When InGaO₃ (R-3, no. 148) is calculated with DFT (PBE), the a is 5.298 Å, the cell length c is 14.30 Å, the mass per unit volume is 6.666 g cm⁻³, the mean nearest-neighbour distance is 2.010 Å and the shortest interatomic distance d_min is 1.980 Å.
We ran DFT (PBEsol) on a P-for-O substitution (P_O) in rutile-type IrO₂ (1 in 16) and found that its a is 4.547 Å, its cell length c is 3.193 Å, its average distance from the dopant site to its 3 nearest neighbors is 2.109 Å and its volume change per atom is 4.171 %.
When Mg₂ZnO₃ (P-6m2, no. 187) is calculated with DFT (r2SCAN), the a is 3.476 Å and the cell length c is 12.71 Å.
When InCuGa2O4 (P-6m2) is calculated with DFT (PBEsol), the a is 2.985 Å and the cell length c is 12.25 Å.
When PtInAl (F-43m, no. 216) is calculated with DFT (PBEsol), the a is 6.156 Å.
When a Si-for-As substitution (Si_As) (site 2 of 5) in Ga₄Al₂As₅Sb (P3m1, no. 156) (1 in 15) is calculated with DFT (PBE), the a is 4.093 Å, the cell length c is 20.44 Å, the average distance from the dopant site to its 4 nearest neighbors is 2.432 Å and the volume change per atom is -0.431 %.
We ran DFT (PBEsol) on a N-for-O substitution (N_O) in NiO (R-3m, no. 166) (1 in 14) and found that its a is 2.916 Å, its cell length c is 7.075 Å, its average distance from the dopant site to its 6 nearest neighbors is 1.951 Å and its volume change per atom is -0.678 %.
We ran DFT (PBEsol) on a Ti-for-Cr substitution (Ti_Cr) in CrFeO₃ (R32, no. 155) (1 in 8) and found that its a is 4.952 Å, its cell length c is 13.55 Å, its average distance from the dopant site to its 6 nearest neighbors is 1.983 Å and its volume change per atom is 0.827 %.
When Mo5B2Si (I4/mcm) is calculated with DFT (PBEsol), the a is 5.997 Å and the cell length c is 11.02 Å. As measured, it has a = 6.01, c = 11.049 Å (diffraction).
We ran r2SCAN+D3(BJ) on a Cl-for-S substitution (Cl_S) (site 1 of 2) in Pt₃S₂Se₄ (P3m1, no. 156) (1 in 8) and found that its a is 3.674 Å, its cell length c is 15.59 Å, its average distance from the dopant site to its 3 nearest neighbors is 2.593 Å and its volume change per atom is 0.608 %.
We ran DFT (PBE) on a Ga-for-Ge substitution (Ga_Ge) (next to 1 C) in Ge₂SiC (P3m1, no. 156) (1 in 18) and found that its a is 3.575 Å, its cell length c is 6.123 Å, its average distance from the dopant atom to the nearest neighboring atom is 2.031 Å and its volume change per atom is -0.570 %.
When a Ru-for-Co substitution (Ru_Co) (8-fold site) in Fe₅Co₄Pd (P4/mmm, no. 123) (12.5% Ru) is calculated with DFT (PBEsol), the a is 2.781 Å, the cell length c is 15.06 Å, the average distance from the dopant site to its 8 nearest neighbors is 2.480 Å and the volume change per atom is 1.971 %.